Calculated properties

Bi₂CdS₄ in I4̄2d, at 8 GPa | HSE06 hybrid DFT | computed band gap 1.1 eV
FePb₂TaO₆ in Fm3̄m | HSE06 hybrid DFT (remark: not the ground state) | largest spin moment on one atom 4.251 μB; vs experiment: FePb2TaO6 (alloy, R3m): ordered moment = 3.08 μB (for Fe, 10 K, neutron powder diffraction)
cubic HfO₂ in Fm3̄m | DFT (PBEsol) | hole mass (harmonic mean over directions) 0.716 m_e
Ga₄TeSe₂S in P3m1 | HSE06 hybrid DFT | computed band gap 1.3 eV
Sr2TiMnO6 in P4/mmm, +2% uniaxial strain along [100] | DFT (PBE) (remark: not the ground state) | net magnetic moment 0.3 μB/atom
WC-type NbN in P-6m2, +1% uniaxial strain along [0001], other dimensions held | DFT-LDA | density of states within about 0.2 eV of the Fermi level 0.117 states/eV per atom | energy relative to the unstrained cell 2.685 meV/atom | uniaxial stress, positive in tension 8.171 GPa
Cd3In2O6 in R3m | mBJ | computed smallest direct gap 1.791 eV
CuGaCr2Se6 in R3, +1% uniaxial strain along [0001] | DFT (PBEsol) | net magnetic moment 0.4 μB/atom
SnYSbS4 in I-4m2 | PET-MAD-S 1.6 (machine-learned potential) | formation energy -1.0 eV/atom
Ti₂VMoS₈ in P3m1 | DFT (PBE) | density of states within about 0.4 eV of the Fermi level 0.282 states/eV per atom | spin polarisation near the Fermi level -8.60 % | largest spin moment on one atom 1.043 μB
VFe2Al in Fm-3m, -1% biaxial strain in the (110) plane | DFT (PBE) | density 6.828 g/cm³ | mean distance to the nearest neighbour 2.451 Å | shortest distance from Fe to its first shell of neighbours 2.450 Å | longest distance from Fe to its first shell of neighbours 2.480 Å | strain normal to the (110) plane 0.626 %
tiemannite (HgSe), -2.4% biaxial strain in the (111) plane | DFT (PBE) | volume 30 Å³/atom; vs experiment: unstrained HgSe (F-43m): volume = 28.15 Å³/atom (diffraction)
Ni₃Sn₂Sb₂ in C2/m | PET-OMat-S (machine-learned potential) (remark: without LO-TO splitting) | highest zone-center phonon frequency 229 cm-1
NbP in I4₁md | DFT (PBE) | lowest optical phonon at the zone centre (negative if imaginary) 180.0 cm⁻¹
BaSrHfPbO₆ in F4̄3m | DFT (PBE) (remark: without LO-TO splitting) | highest zone-center phonon frequency 745 cm-1
EuPdAgAs₂ in P4/nmm | MACE-MPA-0 (machine-learned potential) (remark: without LO-TO splitting) | highest zone-center phonon frequency 196 cm-1
Al2PCl in P3m1 | MACE-MPA-0 (machine-learned potential) (remark: doubtful: it includes the strain energy of another functional's geometry) | formation energy -0.3 eV/atom
normal spinel Mg2SnO4 in Fd-3m | r2SCAN meta-GGA | computed smallest direct gap 2.728 eV
HfS₂, sheet, +1.5% biaxial strain in its plane | HSE06@PBE | computed band gap 2.5 eV
B₃P₂As in I4̄m2, -0.5% uniaxial strain along [100] | DFT (PBEsol) (remark: without LO-TO splitting) | highest zone-center phonon frequency 785 cm-1
GeBi₂Sb₂S₇ in P3̄m1 | r2SCAN+rVV10 | mean electron effective mass 0.24 m_e
SnScSbSe₄, sheet | WC | computed smallest direct gap 0.857 eV
KCrO₂ in C2/m | PBEsol+U (remark: doubtful) | mean electron effective mass 1.08 m_e
PbSiAs₂, sheet | DFT (PBEsol) | computed band gap 0.2 eV
TiTaC₂ in P4/mmm | DFT (PBE) | density of states within about 0.2 eV of the Fermi level 0.302 states/eV per atom | mean Fermi velocity 6.795 10⁵ m/s
Fe2Co3Au3 in Pmmm | DFT (PBE) | volume 14 Å³/atom
Hf₄Zr₂CS₅ in Cm | r2SCAN meta-GGA | density 8.784 g/cm³ | mean distance to the nearest neighbour 2.444 Å | lattice constant a 19.20 Å | lattice constant b 3.483 Å | lattice constant c 6.344 Å | β of the conventional cell 107.7 °
NbNBr in Pmn2₁ | rev-vdW-DF2 | volume 21 Å³/atom
PbTiN₂ in P6̄m2 | DFT (PBEsol) | net magnetic moment 0.2 μB/atom
ordered Hf₀.₇₅Zr₀.₂₅O₂ in I4̄2m, -1% uniaxial strain along [001] | DFT (PBEsol) | energy relative to the unstrained cell 1.279 meV/atom | uniaxial stress, positive in tension -3.360 GPa
fluorite-type NiSi₂, +2.4% uniaxial strain along [001] | GFN1-xTB (tight binding) | lowest optical phonon at the zone centre (negative if imaginary) 153.7 cm⁻¹
Sn₂TiGeS₄Se₄ in C2 | r2SCAN meta-GGA | hole mass (harmonic mean over directions) 0.856 m_e